PBEsol predicts that Ir4Cu3 (R3) (at 5 GPa) has an atomic volume of 12.8 Å³/atom.
BEEF-vdW gives CrNi4 (I4/m) a mean density of states in a window of roughly ±0.2 eV centred on EF of 1.347 states/eV per atom, a G_VRH of 96.18 GPa, a Young's modulus (Voigt–Reuss–Hill average) of 250.1 GPa, an elastic constant C11 of 312.8 GPa, an elastic constant C12 of 138.4 GPa and an elastic constant C13 of 171.9 GPa.
LDA predicts that Sc5InN6 (P-3m1) (remark: doubtful: the gap is so narrow that the bands may be inverted) has an electron band mass of 0.33 m_0.
PET-OMAD-S (machine-learned potential) gives WC-type RuB (+1.2% isotropic strain within the (11-20) plane) an E_strain of 5.368 meV atom⁻¹ and a half-trace of the in-plane stress tensor (compression negative) of 7.229 GPa.
PBEsol predicts that MgSeO4 (Pmn2_1) has a hole effective mass mh* harmonically averaged over directions of 2.357 m_0, a G_VRH of 40.39 GPa, a Young's modulus (Voigt–Reuss–Hill average) of 101.8 GPa, an E − E(Cmcm) of 35.89 meV atom⁻¹ and a Hill-averaged Poisson ratio of 0.260.
PBEsol gives ordered Si0.5Ge0.5 (Pmma) an atomic volume of 21.3 Å³/atom.
MACE-MPA-0 (machine-learned potential) predicts that TiNb5Sb2 (P-4m2) has an atomic volume of 18.6 Å³/atom.
HSE06 predicts that NaLi2MoF6 (R-3) (+1.5% [0001] uniaxial strain) has a max. atomic spin moment ms of 2.012 μB, an E_strain of 0.667 meV atom⁻¹ and an axial stress under uniaxial loading (tensile positive) of 1.188 GPa.
r2SCAN predicts that ordered Si0.5Ge0.5O2 (P2_12_12) has a calculated smallest direct gap of 4.310 eV.
r²SCAN-L predicts that Hf2GaC (R3m) (remark: doubtful: it includes the strain energy of another functional's geometry) has a formation energy from the elements of -0.80 eV atom⁻¹.
LDA gives Mg3STe2 (Imm2) an electron band mass of 0.20 m_0.
PBEsol predicts that GeCu2O4 (C2/c) (+1.2% [100] uniaxial strain) has a max. atomic spin moment ms of 0.563 μB, an E_strain of 1.053 meV atom⁻¹ and an axial stress under uniaxial loading (tensile positive) of 2.582 GPa. As measured, unstrained GeCu2O4 (I41/amd) has an ordered moment of 0.89 μB (for Cu, 2 K, neutron powder diffraction).
LDA gives Y2Al (I4/mcm) a calculated bandgap energy of 0.00 eV.
Stillinger-Weber (force field) gives wurtzite CdSe an atomic volume of 27.7 Å³/atom. In the lab, it shows a volume of 28.05 Å³/atom (diffraction).
PBEsol predicts that Cs2H2S (C2/c) has a min. optical phonon freq. at Γ (imag. as negative) of -88.60 cm⁻¹, an orientationally averaged electronic relative permittivity εr,∞ of 3.935 and an orientationally averaged refractive index in the long-wavelength limit of 1.984.
SOGGA gives SrHgSi (P6_3/mmc) (+2.4% [0001] uniaxial strain) an E_strain of 2.033 meV atom⁻¹.
r²SCAN+D3(BJ) predicts that TaZr2 (Cmmm) has an atomic volume of 20.7 Å³/atom.
GW (G0W0 from r²SCAN) gives Al5P2SbAs2 (C2) a calculated bandgap energy of 2.13 eV.
PBEsol gives Pb2GeS2Se (I4/mmm) (remark: doubtful: the gap is so narrow that the bands may be inverted) an electron band mass of 0.15 m_0.
r²SCAN+SOC predicts that Ir6Zn3ZrAl2 (Immm) (-1.5% isotropic strain within the (100) plane) has a mean density of states in a window of roughly ±0.4 eV centred on EF of 0.227 states/eV per atom.
LDA gives ZnZrNi2 (P4/mmm) a min. optical phonon freq. at Γ (imag. as negative) of 134.1 cm⁻¹.
LDA predicts that La6Sb2Se3S (C2) has a mean density of states in a window of roughly ±0.4 eV centred on EF of 0.557 states/eV per atom.
r2SCAN predicts that CsAgBr2 (R-3m) (remark: doubtful) has a hole effective mass mh* harmonically averaged over directions of 1.148 m_0.
r2SCAN predicts that Cs2ThBrCl4I (I4mm) has an orientationally averaged electronic relative permittivity εr,∞ of 2.800, an orientationally averaged refractive index in the long-wavelength limit of 1.673 and a birefringence n∥ − n⊥ relative to the optic axis of 0.038.
r²SCAN+D3(BJ)-ATM predicts that CaTi2O4-type MgAl2O4 (+0.75% [100] uniaxial strain) has an orientationally averaged electronic relative permittivity εr,∞ of 3.095 and an orientationally averaged refractive index in the long-wavelength limit of 1.759. Experimentally, unstrained MgAl2O4 (Fd-3m) has an electronic permittivity of 2.96 (square of refractive index). Experimentally, unstrained MgAl2O4 (spinel, Fd-3m) has a refractive index of 1.719 (at 589 nm, artificial).
HISS gives CuSn4 (Ccce) (-1% [010] uniaxial strain) a calculated bandgap energy of 0.00 eV.
PBEsol gives SrPH (R3m) a min. optical phonon freq. at Γ (imag. as negative) of 162.9 cm⁻¹, an orientationally averaged electronic relative permittivity εr,∞ of 7.181 and an orientationally averaged refractive index in the long-wavelength limit of 2.680.
HSE06 gives In2Ga4AsN3Sb2 (P1) a mean density of states in a window of roughly ±0.4 eV centred on EF of 0.053 states/eV per atom.
r2SCAN gives Mn3PdC (Pm-3m) (remark: not the ground state) a magnetic moment per atom of 2.27 Bohr magnetons per atom.
SG4 gives rutile GeO2 (P42/mnm) (-1% uniaxial strain along [001]) an atomic volume of 9.4 Å³/atom. In the lab, unstrained GeO2 (P42/mnm) shows a volume of 9.22 Å³/atom (diffraction).
MACE-MPA-0 (machine-learned potential) predicts that Mg2SnGeO6 (R3) has an elastic Debye temperature θD of 593.0 K.
PBEsol gives ZnWF6 (P312) an atomic volume of 12.5 Å³/atom.